Simulation summary

Calculations on Co4PdNi in P-6m2 with GGA-PBEsol yield a density of states within about 0.2 eV of the Fermi energy of 0.794 states/eV per atom, a DOS spin polarization near EF of -59.24 %, an arithmetic mean of the Voigt and Reuss shear moduli of 107.5 GPa, an aggregate Young's modulus Y (VRH) of 278.7 GPa, an elastic stiffness coefficient c11 of 389.1 GPa and an elastic stiffness coefficient c12 of 162.3 GPa.

Calculations on PtCuGaIn in F-43m with r²SCAN yield a density of states within about 0.2 eV of the Fermi energy of 0.233 states/eV per atom and a mean Fermi speed of 11.40 10⁵ m/s.

With AM05, we obtain for V4Mo3Ru2 in P-3m1 (under an applied pressure of 2 GPa) a density of states within about 0.2 eV of the Fermi energy of 0.695 states/eV per atom.

With r2SCAN+D3(BJ), we obtain for Li2IrBr2Cl4 in P-1 a density of states within about 0.2 eV of the Fermi energy of 0.764 states/eV per atom.

With HSE, we obtain for Ba2TcS4 in I4/mmm a density of states within about 0.2 eV of the Fermi energy of 0.217 states/eV per atom.

With r²SCAN, we obtain for LaPtAuZn2 in P4/nmm a density of states within about 0.2 eV of the Fermi energy of 0.574 states/eV per atom.

With DFT-LDA, we obtain for Nb5Zn in P4/mmm (on the lattice of Zr5Zn) (remark: doubtful: a control may not isolate what it is meant to, or may not be quite as described) a density of states within about 0.2 eV of the Fermi energy of 1.477 states/eV per atom.

With optB88-vdW, we obtain for Hf5In2Sn in I4/mmm a density of states within about 0.2 eV of the Fermi energy of 0.785 states/eV per atom.

With GAM, we obtain for LaPd4Zn in F-43m a density of states within about 0.2 eV of the Fermi energy of 0.454 states/eV per atom and a total energy with respect to the Cmmm structure of 73.80 meV per atom.

Calculations on Nb4W2Ta3 in P-3m1 with r²SCAN (remark: doubtful) yield a density of states within about 0.2 eV of the Fermi energy of 1.013 states/eV per atom.

Calculations on TiAg in Pm-3m with GGA-PBEsol yield a density of states within about 0.2 eV of the Fermi energy of 0.957 states/eV per atom, a mean Fermi speed of 2.865 10⁵ m/s, a DOS spin polarization near EF of -2.31 % and a maximum atom-resolved spin moment of 0.684 μB.

With WC, we obtain for β-Co (ε = -3% along [001], all other strain components zero) a density of states within about 0.2 eV of the Fermi energy of 1.130 states/eV per atom, a mean Fermi speed of 3.772 10⁵ m/s, a DOS spin polarization near EF of -70.69 % and a maximum atom-resolved spin moment of 1.630 μB. Experimentally, Co (cubic close-packed (fcc), nanocrystalline, Fm-3m) has an ordered moment of 1.8 μB (film, 21.6 nm, for Co, 300 K, SQUID magnetometry).